DFT results

[DFT-PBEsol] K2SICl3Br2 in Fmm2, #42: V/N = 28.9 Å^3/atom
[vdW-DF2] chalcopyrite ZnSnAs2 in I-42d, -0.8% uniaxial strain along [001]: V/N = 28.8 Å^3/atom [experimental value: unstrained ZnSnAs2 (I-42d): volume = 25.04 Å³/atom (diffraction)]
[PET-OMAD-S (machine-learned potential)] CaBeSe2 in Cm: V/N = 22.5 Å^3/atom
[vdW-DF3-opt1] MgAg2GeS4 in I-42m, #121: V/N = 22.1 Å^3/atom
[PET-OMat-S (machine-learned potential)] NiAgIn4 in P4/mmm: V/N = 22.5 Å^3/atom
[DFT-r2SCAN] Al2BiPTe4 in P2/m, #10: V/N = 26.8 Å^3/atom
[PET-OMat-S (machine-learned potential)] Ge3Si11 in R3m, #160, +2.4% [1-100] uniaxial strain: V/N = 21.3 Å^3/atom
[r²SCAN+D3(BJ)] ZrPtS3Te in P3m1: V/N = 22.9 Å^3/atom
[PET-OMAD-S (machine-learned potential)] Ti4ZnInO2 in P-6m2, -1.2% biaxial strain in the (10-10) plane: V/N = 13.2 Å^3/atom
[PET-OMAD-S (machine-learned potential)] ordered Cd0.2Hg0.8Se0.2Te0.8 in R3m, #160: V/N = 33.4 Å^3/atom
[SevenNet-l3i5 (machine-learned potential)] CuRh3Al4 in Pmmm, #47: V/N = 13.5 Å^3/atom
[DFT-PBEsol] pyrite-type PtP2 in Pa-3, #205: V/N = 15.4 Å^3/atom [experimental value: volume = 15.40 Å³/atom (diffraction)]